Within GGA-PBE, GaAlO3 (space group R3m, No. 160) is found to have an orientationally averaged effective hole mass (harmonic average) of 0.751 mₑ. ZnTiO3 (space group C2/m, No. 12) was studied in GGA-PBE (remark: doubtful), where its orientationally averaged effective hole mass (harmonic average) equals 1.254 mₑ. Within rev-vdW-DF2, CdZnS2 (space group P-3m1) is found to have an orientationally averaged effective hole mass (harmonic average) of 1.154 mₑ. Within GGA-PBEsol, double perovskite Ba2ScNbO6 (remark: doubtful) is found to have an orientationally averaged effective hole mass (harmonic average) of 1.381 mₑ. Within GGA-PBEsol, CsPbF3 (space group Pm-3m) (on the lattice of CsCaF3) (remark: doubtful) is found to have an orientationally averaged effective hole mass (harmonic average) of 0.199 mₑ. As measured, CuAlO2 (R-3m) has a hole mass of 0.6 m_e (delafossite 3R, single crystal, in the basal plane, 300 K, ARPES). Within GGA-PBEsol, delafossite CuAlO2 (space group R-3m, No. 166) (remark: doubtful) is found to have an orientationally averaged effective hole mass (harmonic average) of 1.863 mₑ. Within GGA-PBE, Pb2HgB2O6 (space group R-3m) (remark: doubtful) is found to have an orientationally averaged effective hole mass (harmonic average) of 2.094 mₑ. Within mBJ, Ba3SrZr2O8 (space group Amm2, No. 38) (ε_[001] = +3%, uniaxial) (remark: doubtful) is found to have an orientationally averaged effective hole mass (harmonic average) of 1.892 mₑ. Within LDA, Si2GeN4 (space group P2_1/m, No. 11) is found to have an orientationally averaged effective hole mass (harmonic average) of 1.129 mₑ. Within GGA-PBEsol, Ba2BiTaO6 (space group R-3) (+2% biaxial strain in the (0001) plane, other dimensions held) (remark: doubtful) is found to have an orientationally averaged effective hole mass (harmonic average) of 0.444 mₑ. AsNbO4 (space group Pna2_1, No. 33) was studied in GGA-PBEsol (remark: doubtful), where its orientationally averaged effective hole mass (harmonic average) equals 2.567 mₑ. When C (Fd-3m) is measured, the hole mass is 1.1 m_e (diamond, single crystal, effective mass from Hall data, natural p-type, Hall measurements). C (space group Fd-3m) was studied in GGA-PBE, where its orientationally averaged effective hole mass (harmonic average) equals 0.347 mₑ. Within LDA, zinc-blende AlAs (space group F-43m, No. 216) is found to have an orientationally averaged effective hole mass (harmonic average) of 0.235 mₑ. LiBaBi (space group P-6m2) was studied in GGA-PBEsol, where its orientationally averaged effective hole mass (harmonic average) equals 0.075 mₑ. B2NP (space group P-6m2, No. 187) (2 GPa) was studied in GFN1-xTB (tight binding) (remark: doubtful: it relaxed to a cell whose proportions differ from the given one's by over 8%), where its orientationally averaged effective hole mass (harmonic average) equals 0.206 mₑ. GeSi2 (space group Imma) (at 3 GPa) was studied in LDA, where its orientationally averaged effective hole mass (harmonic average) equals 0.187 mₑ. Experimentally, Si (Fd-3m) at ambient pressure has a hole mass of 0.537 m_e. Within GGA-PBE, Si clathrate VIII (0.5 GPa) is found to have an orientationally averaged effective hole mass (harmonic average) of 0.417 mₑ. Within RPBE, Ga3PAs2 (space group P3m1, No. 156) (shear strain of +2.25% between the [0001] and [1-100] directions) is found to have an orientationally averaged effective hole mass (harmonic average) of 0.111 mₑ. NaPF4 (space group Cmcm, No. 63) (with the lattice vectors of NaBF4) was studied in r²SCAN, where its orientationally averaged effective hole mass (harmonic average) equals 2.606 mₑ. Within WC, InS (space group C2/m, No. 12) (with the lattice vectors of InSe) is found to have an orientationally averaged effective hole mass (harmonic average) of 0.407 mₑ. Experiment gives unstrained ZnSe (zincblende, F-43m) a hole mass of 0.6 m_e (300 K). hexagonal ZnSe (+1.5% equibiaxial strain in (0001)) was studied in GGA-PBE, where its orientationally averaged effective hole mass (harmonic average) equals 0.231 mₑ, its strain energy E_s equals 3.280 meV per atom and its average in-plane normal stress (+ tensile, − compressive) equals 1.638 GPa. CdZnTe2 (space group Cm, No. 8) was studied in optB88-vdW, where its orientationally averaged effective hole mass (harmonic average) equals 0.188 mₑ. LaYLu2O6 (space group Pm, No. 6) (+2% uniaxial deformation along [100], cell otherwise fixed) was studied in GGA-PBE, where its orientationally averaged effective hole mass (harmonic average) equals 1.115 mₑ, its strain energy E_s equals 2.508 meV per atom and its uniaxial stress (tension positive) equals 3.112 GPa. Within GGA-PBE, SiGe (space group Cm, No. 8) (ε_[010] = +0.8%, uniaxial) is found to have an orientationally averaged effective hole mass (harmonic average) of 0.131 mₑ, a strain energy E_s of 0.504 meV per atom and a uniaxial stress (tension positive) of 0.991 GPa. Within GGA-PBE, KLaTi2O6 (space group Amm2) (+2.4% shear strain between [001] and [100]) (remark: doubtful) is found to have an orientationally averaged effective hole mass (harmonic average) of 1.293 mₑ. In2AlP2As (space group Imm2) (on the lattice of In2GaP2As) was studied in mBJ, where its orientationally averaged effective hole mass (harmonic average) equals 0.299 mₑ. Within r²SCAN, CO2 (space group P6_222, No. 180) (9 GPa) (remark: doubtful) is found to have an orientationally averaged effective hole mass (harmonic average) of 1.609 mₑ. cubic BaTiO3 (space group Pm-3m) was studied in GGA-PBEsol (remark: doubtful), where its orientationally averaged effective hole mass (harmonic average) equals 1.097 mₑ. LiNbO3-type ZnGeO3 (-2% equibiaxial strain in (10-10)) was studied in GGA-PBE, where its orientationally averaged effective hole mass (harmonic average) equals 2.778 mₑ, its strain energy E_s equals 9.129 meV per atom and its average in-plane normal stress (+ tensile, − compressive) equals -7.302 GPa. Sn2GeSiO8 (space group P2/m, No. 10) was studied in r2SCAN+D3(BJ), where its orientationally averaged effective hole mass (harmonic average) equals 1.401 mₑ, its G_H equals 129.0 GPa, its Young's modulus E in the Hill approximation equals 329.9 GPa, its Poisson's ratio (Voigt–Reuss–Hill average) equals 0.279 and its polycrystalline longitudinal sound velocity equals 8.150 km s⁻¹. A sheet of WMoSe4 (biaxially strained in plane by +3%) was studied in r²SCAN, where its orientationally averaged effective hole mass (harmonic average) equals 1.913 mₑ, its strain energy E_s equals 24.79 meV per atom and its mean normal membrane stress (tension positive) equals 4.015 N/m. Within GGA-PBE, Sn3PO4F3 (space group R3) (+0.8% uniaxial strain along [1-100]) (remark: doubtful) is found to have an orientationally averaged effective hole mass (harmonic average) of 4.045 mₑ.